Computed values

At the r2SCAN level, Li<sub>4</sub>CaBi<sub>2</sub> (C2/m) shows a V/N of 23 Å3/atom.
As measured, CdV2O6 (C2/m) has a volume of 12.01 Å³/atom (diffraction). According to PBEsol, CdV<sub>2</sub>O<sub>6</sub> (Amm2) has a V/N of 17 Å3/atom.
At the PBEsol level, LaNi<sub>2</sub>Ga (R-3m) shows a V/N of 18 Å3/atom.
According to BEEF-vdW, wurtzite GaSb (P6<sub>3</sub>mc) has a V/N of 31 Å3/atom.
At the r2SCAN level, Nb<sub>2</sub>CuSi<sub>2</sub> (Immm) shows a V/N of 15 Å3/atom.
At the PBEsol level, YbCo<sub>2</sub>Si<sub>2</sub> (Fmmm) shows a V/N of 14 Å3/atom.
According to PBEsol, Hg<sub>2</sub>PoTe (P4/mmm) has a V/N of 28 Å3/atom.
According to EAM (force field), NiCu (P6<sub>3</sub>/mmc) has a V/N of 11 Å3/atom.